| compound | space group | measured | method | ΔEf [eV/atom] |
|---|---|---|---|---|
| Bi1 F4 Tl1 | C2/m | - | r2SCAN+rVV10 | -2.42 |
| beta-digallium triselenide | - | Ga2Se3 (cubic, F-43m): formation enthalpy = -408.8 kJ/mol (298 K) | DFT-HSE06 | -0.70 |
| H4 Pt1 Y2 | I4/mmm | - | DFT-r2SCAN | -0.80 |
| Cu2 I3 Tl1 | Cmcm | - | r2SCAN+rVV10 | -0.35 |
| lautite (CuAsS) | Pnma | formation enthalpy = -64.11 kJ/mol, or -0.2215 eV/atom (298 K, EMF with Cu+ solid electrolyte) | HSE06+D3 | -0.22 |
| HfMoSb | I4/mmm | - | DFT-r2SCAN | -0.37 |
| PbFCl-type calcium hydride chloride | - | formation enthalpy = -504.2 kJ/mol (at 298 K) | r2SCAN+rVV10 | -1.81 |
| AcRhF6 | R-3 | - | DFT-r2SCAN | -3.19 |
| thorium oxide telluride | P4/nmm | - | DFT-r2SCAN | -2.90 |
| Na2 Pb1 Sr1 | Pnma | - | DFT-r2SCAN | -0.41 |
| Be1 F4 Mg1 | I-4 | - | DFT-r2SCAN | -3.56 |
| MgB12C2 | Imma | - | DFT-r2SCAN | -0.19 |
| ordered Hf₀.₅Zr₀.₅N | R-3m | - | DFT-PBEsol | -1.91 |
| Ba2 Ge1 S1 | Pnma | - | r2SCAN+rVV10 | -1.53 |
| Cl4 I1 Sc1 | C2/c | - | r2SCAN+rVV10 | -1.72 |
| lead zinc tungstate | I4mm | - | r2SCAN+rVV10 | -1.84 |
| Cs2Se2 | Immm | - | r2SCAN+rVV10 | -1.14 |
| Ge2 Rh3 Sc1 | P6/mmm | - | DFT-r2SCAN | -0.69 |
| H5 Pd1 Rb3 | P4/mbm | - | DFT-r2SCAN | -0.33 |
| Li1 O7 Si2 Ta1 | P2₁ | - | DFT-r2SCAN | -2.97 |
| ordered K₀.₅Na₁.₅Ra | P6₃/mmc | - | DFT-r2SCAN | 0.02 |
| LuHg2 | I4/mmm | - | DFT-r2SCAN | -0.34 |
| CsKMg2F6 | Pm-3m | - | DFT-r2SCAN | -3.51 |
| H4 Ir1 Mg3 | C2/m | - | DFT-r2SCAN | -0.30 |
| Ca1 I4 La2 Pb1 | Imm2 | - | DFT-r2SCAN | -1.45 |
| Be1 Mg1 Se2 | I-42d | - | DFT-r2SCAN | -1.16 |
| In1 La1 S4 Si1 | P2₁ | - | DFT-r2SCAN | -1.36 |
| Ru1 Si2 | Cmce | Ru1 Si2 (phase not stated): formation enthalpy = -0.231 eV/atom (298 K) | DFT-r2SCAN | -0.57 |
| Al1 Mo1 Si2 Tc1 | I4mm | - | DFT-r2SCAN | -0.41 |
| HgZnF4 | P2/c | - | DFT-r2SCAN | -2.08 |
| YPdSn | Pnma | - | DFT-r2SCAN | -0.99 |
| cubic zirconium trialuminide | - | ZrAl3 (D023 tetragonal (tI16), I4/mmm): formation enthalpy = -206.4 kJ/mol, or -0.5348 eV/atom (298 K, solution calorimetry in liquid Al) | DFT (LDA) | -0.49 |